With G₀W₀@r2SCAN, we obtain for MgBe3SiC3 in P21/m (start: r²SCAN) a lowest direct r2SCAN+G0W0 bandgap of 3.02 eV and a direct QP gap minus fundamental QP gap (G_0W_0 from r2SCAN) of 0.29 eV. Calculations on Ti2SnS5 in #11 (start: r²SCAN) with G₀W₀@r2SCAN yield a lowest direct r2SCAN+G0W0 bandgap of 1.13 eV and a direct QP gap minus fundamental QP gap (G_0W_0 from r2SCAN) of 0.05 eV. With G₀W₀@r2SCAN, we obtain for CaGa2As2 in #166 a lowest direct r2SCAN+G0W0 bandgap of 0.56 eV and a direct QP gap minus fundamental QP gap (G_0W_0 from r2SCAN) of 0.02 eV. Calculations on cubic perovskite barium zirconium trisulfide with G₀W₀@r2SCAN yield a lowest direct r2SCAN+G0W0 bandgap of 1.94 eV and a direct QP gap minus fundamental QP gap (G_0W_0 from r2SCAN) of 0.43 eV. Experimentally, BaZrS3 (Pnma) has a band gap of 1.92 eV (single crystal, 295 K, band-to-band photoluminescence).